Calculated properties

| compound | space group | case | functional | remark | result | experimental value |
|---|---|---|---|---|---|---|
| IrPtSi2 | Pmc21 | - | AM05 | - | density of states within about 0.2 eV of the Fermi level 0.145 states/eV per atom | - |
| Fe3Ge | Fm-3m | -2.4% uniaxial strain along [111] | WC | - | density of states within about 0.2 eV of the Fermi level 0.841 states/eV per atom; mean Fermi velocity 3.277 10⁵ m/s; spin polarisation near the Fermi level -24.81 %; largest spin moment on one atom 2.522 μB | unstrained Fe3Ge (Pm-3m): ordered moment 2.2 μB (for Fe, by magnetisation measurements) |
| LaPd2Ga | R-3m | - | TM | - | density of states within about 0.2 eV of the Fermi level 0.562 states/eV per atom; mean Fermi velocity 5.311 10⁵ m/s | - |
| MgSc₂Ag | Fm3̄m | in the unit cell of MgY₂Ag | PBEsol+SOC | - | density of states within about 0.2 eV of the Fermi level 1.285 states/eV per atom; mean Fermi velocity 2.604 10⁵ m/s | - |
| ZrCrN | P4/nmm | - | DFT-PBEsol | - | density of states within about 0.2 eV of the Fermi level 0.576 states/eV per atom; shear modulus (Hill average) 115.7 GPa; Young's modulus (Hill average) 301.9 GPa; elastic constant C11 462.0 GPa; elastic constant C12 190.1 GPa; elastic constant C13 142.1 GPa | - |
| Sn₃Si₆C | Imm2 | biaxially strained by +1% in the (001) plane | rev-vdW-DF2 | - | density of states within about 0.2 eV of the Fermi level 0.137 states/eV per atom; energy relative to the unstrained cell 1.871 meV/atom; mean in-plane stress, positive in tension 1.264 GPa | - |
| Nb₂Al₃ | P4/m | in the unit cell of Zr₂Al₃ | HISS+SOC | - | density of states within about 0.2 eV of the Fermi level 0.414 states/eV per atom | - |
| Mg₃Ir₂ZnSi₂ | P3m1 | - | HISS+SOC | - | density of states within about 0.2 eV of the Fermi level 0.166 states/eV per atom | - |
| Ca₂Cu₂PAs | P6̄m2 | uniaxial strain ∥ [11̄00]: -0.8% | DFT-r2SCAN | - | density of states within about 0.2 eV of the Fermi level 0.113 states/eV per atom; energy relative to the unstrained cell 0.667 meV/atom; uniaxial stress, positive in tension -1.338 GPa | - |
| TiMoCo₆ | P4/mmm | in the unit cell of TiMoRu₆ | DFT-PBEsol | doubtful | density of states within about 0.2 eV of the Fermi level 1.082 states/eV per atom; spin polarisation near the Fermi level -85.17 %; largest spin moment on one atom 1.047 μB | - |
| NbWSSe₃ | P3m1 | under 4 GPa pressure | HISS | - | density of states within about 0.2 eV of the Fermi level 0.347 states/eV per atom | - |
| GaAl₂N₂P | P3m1 | uniaxial strain ∥ [112̄0]: -2.25% | DFT-PBEsol | - | density of states within about 0.2 eV of the Fermi level 0.114 states/eV per atom; energy relative to the unstrained cell 3.846 meV/atom; uniaxial stress, positive in tension -3.799 GPa | - |